Simulation summary

crystal & space group & system & functional & remark & result & experiment \\
\hline
SbOBr & Pnma, No. 62 & - & HSE06 & - & calculated bandgap energy 3.24 eV & - \\
InPd$_2$Y$_2$ & Cmmm, No. 65 & - & r2SCAN & - & ΔH$_f$ -0.90 eV per atom & - \\
InGeI$_4$F$_2$ & P3, No. 143 & element: Ge & r2SCAN & - & average Ge 3d5/2 screening shift 1.07 eV & - \\
AgSCN & R3m & - & r2SCAN & - & cell volume per atom 22.7 Å³ per atom & AgSCN (C2/c): volume 17.71 Å³/atom (diffraction) \\
ZnGa6Al & Pm & - & r2SCAN+rVV10 & - & ΔH$_f$ 0.03 eV per atom & - \\
BaNaP & P-62m, No. 189 & - & HSE06 & - & cell volume per atom 28.3 Å³ per atom & volume 28.37 Å³/atom (diffraction) \\
Ca6Ga7Nb3O24 & R-3c & - & r2SCAN & - & ΔH$_f$ -2.77 eV per atom & - \\
Ni$_2$P & Fm-3m, No. 225 & - & r2SCAN & - & cell volume per atom 11.7 Å³ per atom & Ni2P (P-62m): volume 11.17 Å³/atom (diffraction) \\
Sc3Tc & P4/mmm & - & r2SCAN & - & ΔH$_f$ -0.09 eV per atom & - \\
Na$_3$AsS$_4$ & I-43m, No. 217 & - & r2SCAN & without LO-TO splitting & highest phonon wavenumber at q = 0 (without LO–TO splitting) 400 cm^-1 & - \\
Cu$_4$SI$_2$ & C2, No. 5 & - & HSE06 & - & calculated minimum direct band gap 1.98 eV & - \\
NaLiZnO2 & C2/m & - & r2SCAN & - & clamped-ion permittivity ε$_∞$ computed with the r2SCAN functional 3.20 & - \\
Ta2HSe4 & R3m & - & PBE & - & ΔH$_f$ -0.78 eV per atom & - \\
NaBeTaO4 & Pnma & - & PBEsol & - & calculated bandgap energy 3.16 eV & - \\
Sn$_2$CuBa & Cmcm, No. 63 & - & r2SCAN+rVV10 & - & density 6.77 g/cm³; E$_{hull}$ (compound itself excluded from the hull) 18 meV per atom; cohesive energy 3.85 eV per atom; electronic DOS g(E$_F$) 0.43 per eV per atom & - \\
Ta$_3$Pb$_2$RbO$_{10}$ & Amm2, No. 38 & - & r2SCAN & - & smallest vertical gap to the next band up among states near the conduction band edge 0.00 eV; closest approach in energy of the top valence band to the next lower band around the VBM 0.16 eV & - \\
GaRb$_3$F$_6$ & Fm-3m, No. 225 & - & r2SCAN & - & density 4.00 g/cm³; E$_{hull}$ (compound itself excluded from the hull) 19 meV per atom; cohesive energy 4.06 eV per atom & - \\
ZnGa2AsP2H3Se & Cmc21 & - & HSE06 & - & magnetic moment per atom 0.00 μB per atom & - \\
Be7NbO9F & P2 & - & r2SCAN & - & density 3.65 g/cm³; cohesive energy 6.28 eV per atom & - \\
ScOF & P2$_1$/m, No. 11 & - & HSE06, on the structure from r2SCAN, of the electrons alone, at long wavelengths & - & Δn (HSE06) 0.160; HSE06 refractive index 1.808 & - \\
NaRbO & P4/nmm, No. 129 & - & r2SCAN, with polar phonons by Feynman's polaron & - & large-polaron mass m$_{pol}$ (electrons) 0.593 m_e & - \\
AgPdHf$_4$ & P4/mmm, No. 123 & - & PBEsol with the coupling to phonons & - & linear specific heat coefficient 10.60 mJ/(mol K²) & - \\
ErBO$_3$ & R-3c, No. 167 & - & HSE06 & 4f levels left out & calculated bandgap energy 7.19 eV & - \\
Rb$_2$GeS$_3$ & C2/m, No. 12 & - & r2SCAN & - & density 2.43 g/cm³; E$_{hull}$ (compound itself excluded from the hull) 104 meV per atom; cohesive energy 3.39 eV per atom & - \\
RbTaAs$_2$O$_8$ & P-3m1, No. 164 & - & HSE06 & without LO-TO splitting & highest phonon wavenumber at q = 0 (without LO–TO splitting) 1089 cm^-1 & - \\
Pb$_2$InRh$_3$ & P6/mmm, No. 191 & - & r2SCAN+rVV10 & - & ΔH$_f$ -0.23 eV per atom & - \\
SnRbAs & P6$_3$mc, No. 186 & - & r2SCAN+rVV10 with independent particles and r2SCAN+rVV10's gap & - & ion-clamped dielectric constant within the independent-particle approximation (IPA) 9.69; difference in optical absorption threshold between polarizations 0.60 eV & - \\
Pd5ZnSe & P4/mmm & - & r2SCAN & - & mean absorption cross section per unit volume of a small sphere in water at wavelengths from 700 to 1350 nm 2.8 μm² per μm³; mean absorption cross section per unit volume of a small sphere in water at wavelengths from 400 to 700 nm 15.9 μm² per μm³ & - \\
Ta3ReTc2 & P4/mmm & - & r2SCAN & - & electron-phonon resistivity at 300 K 4.1 μΩ cm & - \\
Al(N3)Cl2 & P-1 & - & r2SCAN+rVV10 & - & cell volume per atom 16.3 Å³ per atom & - \\
PdNa$_2$Br$_4$ & C2/m, No. 12 & - & DD-r2SCANH with spin-orbit coupling & - & minimum direct energy gap less the fundamental gap with the dielectric-dependent hybrid DD-r²SCANH 0.17 eV & - \\
AuThGe & P3m1, No. 156 & - & r2SCAN & - & electron-phonon resistivity at 300 K 84.3 μΩ cm & - \\